Computed values

| crystal | symmetry | system | expt. | functional | remark | result |
|---|---|---|---|---|---|---|
| LaYAl2O6 | Imm2 | at 12 GPa | - | HSE06@PBE | - | computed band gap 5.97 eV |
| MoH3F3 | R3m | at 4 GPa | - | rev-vdW-DF2 | - | electron effective mass m* 2.56 m_e |
| W$_2$Zr$_3$N$_5$ | P$\bar{6}$m2 | - | - | GGA-PBEsol | - | volume 11.2 Å³ per atom |
| Ag$_2$HgGeSe$_4$ | Pmn2$_1$ | -1% biaxial strain in the (001) plane | - | r²SCAN | - | longest Hg–X distance (X = first-shell neighbor) 2.723 angstrom; out-of-plane strain normal to (001) 0.877 % |
| B$_2$SbAs | Cm | Cm order with 50% unlike pairs | - | r²SCAN | - | formation energy per atom 0.18 eV per atom |
| V$_2$AlC (vanadium aluminum carbide) | R$\bar{3}$m | - | V2AlC (P63/mmc): formation enthalpy = -188 kJ/mol (give or take 0.037, at 298 K, from a reaction's equilibrium temperature) | vdW-DF-cx | doubtful: it includes the strain energy of another functional's geometry | formation energy per atom -0.50 eV per atom |
| GdCoGe3 | Pmn21 | - | - | PET-OMat-S (machine-learned potential) | - | K$_0$ 90 GPa |
| Mg$_2$YSbO$_6$ | R3 | +2.4% shear strain between [0001] and [1-100] | - | GGA-PBEsol | - | electron effective mass m* 0.43 m_e |
| AuVF$_6$ | R$\bar{3}$ | +2% uniaxial strain along [0001] | - | GGA-PBEsol | - | volume 14.1 Å³ per atom |
| Sc$_2$NiCu$_2$ | I4/mmm | - | - | HSE06 | - | computed band gap 0.00 eV |
| ZrWTi$_3$C$_5$ | R3m | - | - | r²SCAN | - | volume 10.8 Å³ per atom |
| Li$_2$SrGeSe$_4$ | I$\bar{4}$2m | at 2 GPa | - | HSE06 | - | computed band gap 2.20 eV |
| TiZr$_2$Ru$_4$Ge$_2$Si$_2$ | Immm | - | - | r²SCAN+D3(BJ) | - | computed band gap 0.00 eV |
| C14N2H6SeS | P1 | - | - | PBEsol+D3(BJ) | doubtful | direction-averaged hole mass m$_h$ (harmonic mean) 0.551 m_e |
| Co$_2$Fe$_5$Ni$_5$ | C2/m | - | - | optPBE-vdW | - | DOS near E$_F$ (about ±0.4 eV) 0.983 states/eV per atom; DOS spin polarization near E$_F$ -49.23 %; maximum local spin moment 2.655 μB |
| Zn$_2$GaMg | Pmma | - | - | HSE06 | - | DOS near E$_F$ (about ±0.2 eV) 0.275 states/eV per atom |
| In$_2$Ge$_2$O$_7$ (indium germanate) | P4$_3$2$_1$2 | - | In2Ge2O7 (C2/m): band gap = 4.43 eV | GGA-PBEsol | - | computed minimum direct energy gap 1.803 eV |
| NbPt2S4Te2 | C2/m | - | - | MVS | - | DOS near E$_F$ (about ±0.2 eV) 0.645 states/eV per atom |
| MgLaNi$_2$P$_2$ | P$\bar{3}$m1 | - | - | OFR2 | - | computed band gap 0.00 eV |
| MgZrFeGe$_2$ | C2/m | - | - | MACE-MPA-0 (machine-learned potential) | - | formation energy per atom -0.38 eV per atom |
| Al$_2$Ge$_2$O$_7$ | C2/m | at 9 GPa | - | HSE06 | - | electron effective mass m* 0.37 m_e |
| Cs$_4$CrSe$_4$ | I$\bar{4}$2m | - | - | PBEsol+DMFT | - | computed band gap 0.64 eV |
| CuGa$_2$PS$_2$ | I$\bar{4}$m2 | +4.5% uniaxial strain along [001], other dimensions held | - | TM | - | direction-averaged hole mass m$_h$ (harmonic mean) 0.342 m_e; strain energy E$_s$ 12.43 meV/atom; uniaxial stress (tension positive) 4.842 GPa |
| RuZn$_7$ | Fm$\bar{3}$m | +1% uniaxial strain along [001] | - | GGA-PBEsol | doubtful | strain energy E$_s$ 0.497 meV/atom |